AgK5S3 (P-62m, No. 189) by GGA-PBEsol -> lattice constant a 8.462 Å, c 4.649 Å, density ρ 2.301 g/cm^3, mean NN distance 2.854 Å, minimum first-shell distance around K 3.007 Å, longest K bond length in the first coordination shell 3.329 Å
Sn2CuAu (Imm2, No. 44), -1.5% isotropic strain within the (100) plane by LDA (remark: doubtful: the k-mesh, or the interpolation on it, may be too coarse) -> DOS within ~0.2 eV of E_F 0.346 states/eV per atom
AlGaO3 (R3c, No. 161), [0001] axis strained uniaxially by +1.6% by MACE-MPA-0 (machine-learned potential) -> strain energy 2.308 meV atom⁻¹, uniaxial normal stress (compression negative) 4.979 GPa
Ti2PbCaO6 (P4mm, No. 99), [110] axis strained uniaxially by +0.75% by MACE-MPA-0 (machine-learned potential) -> mean atomic volume 13.7 Å³ per atom
TaPb2ScO6 (Pmm2, No. 25), ordered Pmm2 structure with 67% unlike-atom pairs by HSE (remark: doubtful: it includes the strain energy of another functional's geometry) -> total-energy difference E − E(ordered Amm2) 0.026 meV atom⁻¹
Al3InO6 (R3, No. 146) by HSE06@PBE -> theoretical direct gap E_g,dir 5.504 eV
Ni2OS (P3m1) by MACE-MPA-0 (machine-learned potential) -> mean atomic volume 15.6 Å³ per atom
AlBa3As3 (Cmce, No. 64) by PBE+D3(BJ) -> conduction-band effective mass 0.66 m_0
Y4P2S3 (P-6m2) by r²SCAN -> formation enthalpy -1.86 eV atom⁻¹
BiSnCuAu (P3m1, No. 156), -1% isotropic strain within the (11-20) plane by SevenNet-l3i5 (machine-learned potential) -> mean atomic volume 22.7 Å³ per atom
ZnCdO2 (R-3m, No. 166) by RPBE -> ΔE (vs. P4/mmm phase) -65.47 meV atom⁻¹
KSb2 (C2/m), on the lattice of RbSb2 by TPSS -> theoretical direct gap E_g,dir 0.810 eV
SnZrPb2O6 (Amm2, No. 38), -3% isotropic strain within the (100) plane by r²SCAN -> lattice constant a 8.367 Å, unit-cell edge length b 5.680 Å, c 5.760 Å, density ρ 8.738 g/cm^3, mean NN distance 2.090 Å, minimum first-shell distance around O 1.979 Å
SnGe (P63mc), -1.2% biaxial strain in the (11-20) plane by GGA-PBE -> strain along the (11-20) plane normal 0.660 %
rocksalt SnTe (Fm-3m, No. 225), +1.5% isotropic strain within the (0001) plane by GGA-PBEsol -> mean atomic volume 31.6 Å³ per atom [lab value: unstrained SnTe (Fm-3m): volume = 31.55 Å³/atom (diffraction)]
ZrHfSi2O8 (I-4m2, No. 119) by GGA-PBE -> softest optical mode frequency at q = 0 (negative if unstable) 141.1 cm-1, ε_∞ (isotropic average) 4.043
MgNi (Pm-3m, No. 221) by MACE-MPA-0 (machine-learned potential) -> mean atomic volume 14.2 Å³ per atom
Sn4S2SeTe (Pm), -1.5% biaxial strain in the (001) plane by rev-vdW-DF2 -> longest Se bond length in the first coordination shell 2.850 Å, strain along the (001) plane normal 0.647 %
TaWCSi (R3m, No. 160) by PET-OMAD-S (machine-learned potential) (remark: without LO-TO splitting) -> highest-frequency Γ mode without LO–TO splitting 687 cm-1
Si7C3 (Imm2), at 4 GPa by GGA-PBEsol -> mean atomic volume 13.8 Å³ per atom
GeSi2 (P-3m1, No. 164), [1-100] axis strained uniaxially by +1.2% by GFN1-xTB (tight binding) (remark: without LO-TO splitting) -> highest-frequency Γ mode without LO–TO splitting 431 cm-1
NbNaNCl (P-6m2, No. 187) by GGA-PBEsol -> mean atomic volume 14.7 Å³ per atom
BiAuPF (P3m1, No. 156) by PBE+D3(BJ) -> lattice constant a 4.157 Å, c 6.065 Å, density ρ 8.342 g/cm^3, mean NN distance 2.412 Å
CaIn2Si2 (P4mm), -1% biaxial strain in the (001) plane by AM05 (remark: doubtful) -> DOS within ~0.2 eV of E_F 0.155 states/eV per atom